DFT results

[GGA-PBEsol] orthorhombic W₄Ru₂CoCu in Amm2, -1% uniaxial deformation along [001]: electronic density of states near the Fermi level (within about 0.2 eV) = 0.715 states/eV per atom, uniaxial stress σ (positive in tension) = -2.982 GPa
[r²SCAN] monoclinic Ti₆TaAl₅ in P2/m: electronic density of states near the Fermi level (within about 0.4 eV) = 0.770 states/eV per atom
[SevenNet-l3i5 (machine-learned potential)] V5MoC4 in P4/m: B_0 = 226 GPa
[r²SCAN] full-Heusler MnCo₂Si, (001) biaxial strain, ε = +2.4%: cell volume per atom = 11.2 Å³/atom; vs measured: unstrained MnCo2Si (Fm-3m): volume = 11.09 Å³/atom (diffraction)
[HSE] rhombohedral Ca₄ZnS₅ in R3̄m, in the Ca₄ZnSe₅ lattice: calculated direct gap E_g,dir = 3.136 eV
[PET-MAD-S 1.6 (machine-learned potential)] orthorhombic TaMo₇ in Immm: cell volume per atom = 16.0 Å³/atom
[MACE-MPA-0 (machine-learned potential)] tetragonal Mn₄Fe₂PtNi₃ in P4mm: cell volume per atom = 12.2 Å³/atom
[MACE-MPA-0+D3(BJ) (machine-learned potential)] orthorhombic Ag₂HgGeS₂Se₂ in Fmm2: Voigt–Reuss–Hill shear modulus = 8.53 GPa, VRH Young's modulus = 24.29 GPa, Poisson's ratio (Hill) = 0.425, longitudinal acoustic velocity (polycrystalline average) = 3.296 km s⁻¹, isotropic aggregate V_S = 1.193 km s⁻¹, elastic Debye temperature θ_D = 138.7 K
[HSE] tetragonal LiCd₂GaTe₄ in I4̄2m, in the LiCd₂InTe₄ lattice: electron effective mass = 0.15 m0
[Stillinger-Weber (force field)] trigonal Hg₃Zn₅S₅Se₃ in P3m1, (0001) biaxial strain, ε = +0.5%: E(ε) − E(0) = 0.414 meV per atom, mean in-plane stress σ_∥ (positive = tensile) = 0.578 GPa
[r²SCAN] Cr3Si-type trimolybdenum silicide, -4.5% uniaxial deformation along [001], cell otherwise fixed: average nearest-neighbor distance = 2.463 angstrom, min. Mo–1NN distance = 2.335 angstrom, maximum first-shell bond length around molybdenum = 2.972 angstrom
[PBEsol+DMFT] trigonal TiW₃C₂N₂ in P3m1: largest persistent d-electron local moment in the paramagnet = 0.177 μB, maximum instantaneous local moment of a d shell = 1.519 μB, quasi-particle mass in units of the bare band mass = 1.125